Simulation summary

CaAl₂B₂O₇ (R32), under 2 GPa pressure by DFT-PBEsol (remark: without LO-TO splitting) -> top zone-centre optical mode 1287 cm^-1
TaMo₅ (P1̄) by EAM (force field) -> ω_max(Γ) of the simulation cell 271.4 cm^-1
KAg₂YCl₆ (R3̄) by DFT-r2SCAN -> average volume per atom 30.0 Å^3/atom
FeBe₃ (P4/mmm), uniaxial strain ε = +1.6% along [110] by DFT-PBEsol (remark: not the ground state) -> unit-cell parameter a 3.217 angstrom, unit-cell parameter c 3.213 angstrom, crystallographic density Dx 4.138 g/cm^3, average nearest-neighbor distance ⟨dNN⟩ 2.262 angstrom, smallest first-neighbour distance of iron 2.262 angstrom, longest center-to-vertex distance in the Fe coordination polyhedron 2.287 angstrom
Zr₂GeN (P6₃/mmc) by DFT-HSE06 -> frequency of the lowest Γ-point optical mode (negative values denote imaginary frequencies) 86.17 cm^-1
ZrSn₂S₅Se (P3m1), (0001) plane strained biaxially by +1.6%, remaining dimensions unchanged by DFT (LDA) -> calculated band gap 0.60 eV
HfMoV₄ (F4̄3m) by WC -> calculated band gap 0.00 eV
In₃GaP₄ (P4̄3m) by DFT-HSE06 -> calculated band gap 1.60 eV; vs experimental value: In0.75Ga0.25P (P63mc): band gap = 1.6 eV (nanostructure, 10 K, photoluminescence assigned to band-to-band emission)